We ran CHGNet 0.3.0 (machine-learned potential) on CoPtAl2 [P4/mmm] (-1% biaxial strain in the (001) plane) and found that its V/N is 13.1 Å3/atom. When GeSi₂N₄ [Pm] (ε_[010] = +1.5%, uniaxial) is calculated with DFT-PBE, the V/N is 11.4 Å3/atom. As measured, W (Im-3m) has a volume of 15.85 Å³/atom (298 K, diffraction). When W [Im-3m] is calculated with vdW-DF-cx, the V/N is 15.9 Å3/atom. We ran DFT-PBE on AuIn₂Sb₂ [P-3m1] (at a pressure of 0.5 GPa) and found that its V/N is 25.5 Å3/atom. We ran DFT-PBEsol on TaNb₄N₅ [C2/m] and found that its V/N is 10.5 Å3/atom. We ran WC on Pt₂PdNiGe₄ [Pm] (at a pressure of 4.5 GPa) and found that its V/N is 15.2 Å3/atom. Experimentally, unstrained Zr3GeO8 (I-42m) has a volume of 10.91 Å³/atom (diffraction). When Zr₃GeO₈ [Pmmm] (ε_[010] = +1%, uniaxial) is calculated with rigid-ion Morse (force field), the V/N is 12.1 Å3/atom. Experimentally, unstrained CV2 (Pbcn) has a volume of 10.99 Å³/atom (diffraction). We ran DFT-r2SCAN on CV₂ [P-3m1] ((0001) in-plane biaxial strain of +2.25%) and found that its V/N is 11.1 Å3/atom. We ran DFT-PBE on ZnTlGaO₄ [R3m] (ε_[11-20] = -2%, uniaxial) and found that its V/N is 12.7 Å3/atom. Measurements on TiS (P63/mmc) find a volume of 15.18 Å³/atom (diffraction). When NiAs-type TiS is calculated with DFT (LDA), the V/N is 13.9 Å3/atom. When InGaSeTe [Ima2] ((001) in-plane biaxial strain of +0.75%) is calculated with DFT-PBE, the V/N is 29.5 Å3/atom. When Sn2C3Si3 [Pm] is calculated with DFT-r2SCAN, the V/N is 17.0 Å3/atom. When ScAlGaN3 [Cm] is calculated with DFT-PBEsol, the V/N is 12.0 Å3/atom. In experiments on KLuS2 (R-3m), the volume is 24.61 Å³/atom (301 K, diffraction). We ran rSCAN on KLuS2 [R-3m] and found that its V/N is 24.6 Å3/atom. In experiments on unstrained Se (P21/c), the volume is 30.28 Å³/atom (diffraction). We ran DFT-PBEsol on Se [Pmma] ((100) in-plane biaxial strain of -1.2%) and found that its V/N is 21.7 Å3/atom. Measurements on CoPt (P4/mmm) find a volume of 13.34 Å³/atom (diffraction). We ran EAM (force field) on L10 CoPt [P4/mmm] and found that its V/N is 12.9 Å3/atom. We ran PET-MAD-S 1.6+D3(BJ) (machine-learned potential) on NbMo₂ReS₈ [Imm2] ((010) in-plane biaxial strain of +0.75%) and found that its V/N is 18.3 Å3/atom. We ran PET-OMat-S (machine-learned potential) on Sr₂HfNbO₆ [P4/mmm] (at a pressure of 5 GPa) and found that its V/N is 13.5 Å3/atom. Experimentally, unstrained ZnS (F-43m) has a volume of 19.09 Å³/atom (diffraction). When zinc blende ZnS ((001) in-plane biaxial strain of +0.8%) is calculated with DFT-PBE, the V/N is 20.4 Å3/atom. We ran PET-OMat-S+D3(BJ) (machine-learned potential) on Na3Cl2Br [Immm] and found that its V/N is 23.0 Å3/atom. When Li₈SiGeO₈ [Amm2] (ε_[010] = +1%, uniaxial) is calculated with PET-MAD-S 1.6 (machine-learned potential), the V/N is 9.2 Å3/atom. When InN (P63mc) is measured, the volume is 15.39 Å³/atom (diffraction). We ran DFT-PBE on B1 InN and found that its V/N is 13.0 Å3/atom. Experimentally, Sn (Fd-3m) has a volume of 34.19 Å³/atom (diffraction). We ran DFT-PBE on alpha-Sn and found that its V/N is 36.8 Å3/atom. Measurements on Y2O3 (Ia-3) find a volume of 14.90 Å³/atom (295 K, diffraction). We ran PET-OMat-S (machine-learned potential) on Y₂O₃ [R-3c] and found that its V/N is 14.8 Å3/atom.